Calculated properties

| Formula | Space group | Case | Functional | Remark | Result | measured |
|---|---|---|---|---|---|---|
| Pt3Rh | P-6m2 | on the lattice of Pt3Au | r²SCAN | - | nearest-neighbor distance averaged over all atoms 2.775 Å; avg. NN distance at the Rh site (12 neighbors) 2.788 Å | - |
| Ba2SrCa3As6 | R32 | - | BEEF-vdW | - | bulk modulus B 38 GPa | - |
| triclinic ordered MoSe<sub>1.25</sub>S<sub>0.25</sub>Te<sub>0.5</sub> | P1 | - | rVV10 | without LO-TO splitting | top zone-centre optical mode 356 1/cm | - |
| tetragonal CuLa<sub>2</sub> | I4/mcm | - | vdW-DF-cx | doubtful: it relaxed to a cell whose proportions differ from the given one's by over 8% | volume per atom 26.6 Å³/atom | - |
| rock-salt YN | Fm-3m | -3% uniaxial strain along [001] | HSE | - | volume per atom 14.3 Å³/atom | unstrained YN (Fm-3m): volume = 14.50 Å³/atom (diffraction) |
| tetragonal CCa<sub>2</sub>La<sub>4</sub>NSn<sub>2</sub> | I4/mmm | - | PET-MAD-S 1.6 (machine-learned potential) | doubtful: the cell and its end members may not have kept one structure | ΔE<sub>mix</sub> vs. P4/mmm CaLa<sub>2</sub>SnN and P4/mmm CaLa<sub>2</sub>SnC -5.167 meV atom⁻¹ | - |
| orthorhombic C<sub>2</sub>CrNb | Pmm2 | - | MS-PBEl | - | density of electronic states g(E) within roughly 0.2 eV on either side of the Fermi level 0.748 states/eV per atom; average Fermi velocity 2.714 10⁵ m/s | - |
| monoclinic CdMgPbSnTe<sub>4</sub> | P2/m | - | MACE-MPA-0 (machine-learned potential) | - | volume per atom 31.0 Å³/atom | - |